Simulation summary

At the EAM (force field) level, Cu₃Ni₄Co (P2/m) ((001) plane strained biaxially by +2%) shows an average volume per atom of 11.6 Å³ per atom.
At the GGA-PBEsol level, GaSbO4 (P1) shows a theoretical band gap of 0.52 eV.
At the PET-OMAD-S (machine-learned potential) level, Pb₉SnSi₂ (P4̄m2) shows an arithmetic mean of the Voigt and Reuss shear moduli of 12.19 GPa, a VRH Young's modulus of 32.68 GPa, an elastic constant C11 of 50.27 GPa, an elastic constant C12 of 22.79 GPa, an elastic constant C13 of 29.07 GPa and an elastic constant C33 of 45.46 GPa.
At the r²SCAN level, CuPt₂Co (P4/mmm) shows a lattice parameter a of 2.721 Å, a length of lattice vector c of 7.251 Å, a volumetric mass density of 15.86 g/cm³ and a mean nearest-neighbour (NN) spacing of 2.636 Å.
According to PET-OMat-S (machine-learned potential), ZnCdMg₂Se₄ (I4̄2m) has an elastic constant C44 of 25.38 GPa, a Poisson's ratio from the Hill-averaged bulk and shear moduli of 0.328, a longitudinal wave speed cL in a polycrystal of 4.150 km s⁻¹, an isotropic aggregate VS of 2.102 km s⁻¹ and a Debye temperature ΘD from the average sound velocity of 234.5 K.
According to MACE-MPA-0 (machine-learned potential), Sn₆SSeTe₄ (P3̄m1) has a minimum optical phonon frequency ω_min at the Γ point (imaginary modes negative) of -29.11 cm^-1.
At the r2SCAN+rVV10 level, Sn₂V₂S₇Se (P3m1) shows a theoretical band gap of 0.00 eV.
According to MACE-MPA-0 (machine-learned potential), Pt₂Co₄Ir (R3m) has an average volume per atom of 13.2 Å³ per atom.
In the lab, ZnFe2O4 (Fd-3m) shows a volume of 10.74 Å³/atom (diffraction). At the GGA-PBEsol level, zinc ferrite (ZnFe₂O₄) (I4₁/amd) (remark: doubtful) shows an average volume per atom of 10.4 Å³ per atom.
According to r²SCAN, beta-oxygen (O) ((0001) plane strained biaxially by +1%) has a largest on-site spin moment of 0.653 Bohr magnetons.
At the HSE level, Mg2V3O8 (C2/m) shows a theoretical band gap of 1.97 eV.
At the GGA-PBEsol level, PdCo₄ (I4/mmm) shows a lattice parameter a of 2.567 Å, a length of lattice vector c of 17.25 Å, a volumetric mass density of 9.990 g/cm³, a mean nearest-neighbour (NN) spacing of 2.440 Å, a distance from cobalt to the closest atom in its first coordination shell of 2.408 Å and a longest Co bond length in the first coordination shell of 2.631 Å.